Simulation summary

Within PBEsol, Hg3Mg4S3Te4 (space group R3m) is found to have a formation enthalpy of -0.6 eV/atom.
Co2IrAl4 (space group #166) was studied in optPBE-vdW, where its formation enthalpy equals -0.6 eV/atom.
Within r2SCAN+rVV10, Pd4CuNiIn6 (space group #139) is found to have a formation enthalpy of -0.4 eV/atom.
Ba4Ag8SnBiAs6 (space group I-42m) was studied in r2SCAN, where its formation enthalpy equals -0.5 eV/atom.
ScPd2Ni (space group #123) (spins ferromagnetic) was studied in PBEsol, where its formation enthalpy equals -0.7 eV/atom.
Within PBEsol, KNa2AsO4 (space group I-42m) is found to have a formation enthalpy of -1.8 eV/atom.
Hf6InGaN (space group #216) was studied in PBEsol, where its formation enthalpy equals -0.6 eV/atom.
Within PBEsol, Rh6ZnPt (space group #65) is found to have a formation enthalpy of -0.1 eV/atom.
Experimentally, MgTiO3 (R-3) has a formation enthalpy of -1570 kJ/mol, or -3.26 eV/atom (298 K, Kubaschewski's thermochemical tables). MgTiO3 (space group #63) was studied in WC (remark: doubtful: it includes the strain energy of another functional's geometry), where its formation enthalpy equals -3.0 eV/atom.
Zr2VS2Se4 (space group #156) was studied in HSE06+D3(BJ) (remark: doubtful: it includes the strain energy of another functional's geometry), where its formation enthalpy equals -1.4 eV/atom.
SrAg2GeS2Se2 (space group P1) (P1 order with 50% unlike pairs) was studied in PBEsol, where its formation enthalpy equals -0.7 eV/atom.
Within r2SCAN, YFeGa5 (space group #123) (remark: doubtful: it includes the strain energy of another functional's geometry) is found to have a formation enthalpy of -0.4 eV/atom.